Crystal & Symmetry & Case & Functional & Remark & Bulk modulus B [GPa] & experiment \\
\hline
FeCoNi & Amm2 & - & SevenNet-l3i5 (machine-learned potential) & - & 142 & FeCoNi (alloy, Fm-3m): bulk modulus 177 GPa (from single-crystal sound velocities) \\
SrLaFe$_{2}$O$_{5}$ & P4/mmm & - & PET-OMat-S (machine-learned potential) & - & 114 & - \\
Mn$_{4}$FePt$_{3}$ & Pmmm & - & SevenNet-l3i5 (machine-learned potential) & doubtful: it relaxed to a cell whose proportions differ from the given one's by over 8% & 174 & - \\
Ti$_{5}$WCo$_{4}$ & P4/mmm & at 4 GPa & DFT-PBEsol & - & 212 & - \\
BaSrZnLaTe4 & P2/m & - & DFT-r2SCAN & - & 32 & - \\
Cs$_{4}$AuH$_{3}$ & Fmmm & Fmm2 order & PET-OMat-S (machine-learned potential) & - & 8 & - \\
Cs2CeI6 & Fm-3m & - & DFT-r2SCAN & - & 9 & - \\
LiIn$_{2}$BiSe$_{2}$ & I$\bar{4}$m2 & - & PET-MAD-S 1.6 (machine-learned potential) & - & 34 & - \\
Mn$_{2}$FeCo$_{4}$Ni$_{5}$ & Pmm2 & - & MEAM (force field) & - & 188 & - \\
Zr$_{2}$BN & Cmcm & - & DFT-HSE06 & - & 219 & - \\
AuAg$_{4}$ & Immm & - & DFT-r2SCAN & - & 113 & - \\
CrN & I4/mmm & - & DFT-r2SCAN & - & 279 & CrN (Pnma): bulk modulus 243 GPa (zero-pressure modulus from compression) \\
AuHg2GaTe4 & I-4 & - & DFT-PBEsol & - & 48 & - \\
Be$_{3}$HgTe$_{4}$ & P$\bar{4}$3m & - & DFT-HSE06 & - & 55 & - \\
AuCd$_{2}$AlTe$_{4}$ & I$\bar{4}$2m & - & DFT-r2SCAN & - & 47 & - \\
Au$_{3}$Sn & Pmmn & - & DFT-r2SCAN & - & 101 & - \\
CrIr$_{2}$ & Cmcm & - & SevenNet-0 (machine-learned potential) & - & 296 & - \\
CaAg$_{6}$Ga$_{2}$ & P4/mmm & - & MACE-MPA-0 (machine-learned potential) & doubtful: it relaxed to a cell whose proportions differ from the given one's by over 8% & 57 & - \\
Fe$_{2}$InSi & P4/mmm & - & MACE-MPA-0 (machine-learned potential) & - & 98 & - \\
VPO$_{5}$ (vanadyl phosphate) & C2/c & - & DFT-HSE06 & - & 96 & - \\
ZrNiGe$_{2}$ & P4/nmm & - & MACE-MPA-0 (machine-learned potential) & - & 117 & - \\
Ba4HgPb2 & R-3m & on the lattice of Sr4HgPb2 & DFT-r2SCAN & - & 40 & - \\
Ca2CoPt3 & C2/m & - & DFT-PBEsol & - & 136 & - \\
NiGeO$_{3}$ & R$\bar{3}$ & R-3 order with 62% unlike pairs & PET-OMat-S (machine-learned potential) & not the ground state & 159 & - \\
PtAgCuAl & Pmmm & - & EAM (force field) & doubtful: it relaxed to a cell whose proportions differ from the given one's by over 8% & 142 & - \\
Ru6CoNi3 & P4mm & - & SevenNet-l3i5 (machine-learned potential) & - & 235 & - \\
LaHfPO6 & P312 & - & DFT-PBEsol & - & 163 & - \\
Co$_{3}$Pd & Pmmn & - & PET-OMat-S (machine-learned potential) & - & 148 & - \\
Nb$_{5}$Mn$_{4}$Co & P4/mmm & - & PET-OMat-S (machine-learned potential) & - & 197 & - \\
SrMg$_{2}$La & Fm$\bar{3}$m & - & WC & - & 29 & - \\
InSiGe$_{2}$C$_{3}$N & Pm & - & HISS+SOC & - & 204 & - \\
HgCd$_{3}$S$_{3}$Te & P3m1 & on the lattice of HgMg3S3Te & DFT-PBEsol & - & 70 & - \\